crystal  space group  theory  B_0 [GPa]  measured
Ta3MnFe4Sb4  P-43m  r2SCAN meta-GGA  153  -
CoNa9O18Si6  R-3, rhombohedral  r2SCAN+rVV10  108  -
CdScTe  P4/nmm, tetragonal  r2SCAN+rVV10  61  -
ZrTi2GeN  Cmcm  GGA-PBEsol  173  -
F7H3Li2Mg3Rb2  I4mm, tetragonal  r2SCAN+rVV10  64  -
AlBeNO3Si  P21/m, monoclinic  r2SCAN meta-GGA  191  -
AlCuPr  P-62m, hexagonal  r2SCAN meta-GGA  72  -
AlF3  P6322, hexagonal  r2SCAN meta-GGA  104  AlF3 (R-3c): bulk modulus = 53.06 GPa (powder, 295 K, diamond-anvil X-ray diffraction)
Mn3Fe4Co8Zn  Pm-3m  r2SCAN meta-GGA  181  -
Ba2MoO6Ta  P4/mmm, tetragonal  r2SCAN meta-GGA  175  -
AlCu3Li8Si4  P-43m, cubic  r2SCAN meta-GGA  70  -
InLiSSe  F-43m, cubic  r2SCAN+rVV10  54  -
GeScSe3  P-31m, trigonal  r2SCAN+rVV10  31  -
Re3W5  P-4m2, tetragonal  r2SCAN meta-GGA  341  -
Hf3Ti  P-6m2, hexagonal  r2SCAN meta-GGA  110  -
Mg19N18Zn8  R3m, rhombohedral  r2SCAN meta-GGA  128  -
Sb4SeTe5  R-3m, rhombohedral  r2SCAN+rVV10  31  -
MoO2Sn  C2/m, monoclinic  r2SCAN meta-GGA  110  -
Au3CuFe4O8  R-3m, rhombohedral  r2SCAN+U  163  -
NiO7Si2Sn  C2, monoclinic  r2SCAN+U  173  -
Mg5N8Ta2Zr  Cm, monoclinic  r2SCAN meta-GGA  120  -
rock-salt LaN  -  r2SCAN meta-GGA  132  bulk modulus = 135.5 GPa (powder, high-pressure XRD)
NbSi2Ti8  Pbam, orthorhombic  DFT-LDA  143  -
Li2MgSi4Se2S2  P-3m1  r2SCAN+rVV10  62  -
In3Ir4Sb3Te6  R3  r2SCAN meta-GGA  88  -
B2PS  P-3m1, trigonal  r2SCAN meta-GGA  56  -
B4TiV  P6/mmm, hexagonal  r2SCAN meta-GGA  277  -
Li2S2Sn  P-3m1, trigonal  r2SCAN meta-GGA  49  -
CsDySb2Te5  Pnma, orthorhombic  r2SCAN+rVV10  28  -
As3SbSi2  Pbam, orthorhombic  r2SCAN+rVV10  27  -
Cd2GaLiMg4  I4/mcm, tetragonal  r2SCAN meta-GGA  46  -
SbScTe  P4/nmm, tetragonal  r2SCAN+rVV10  71  -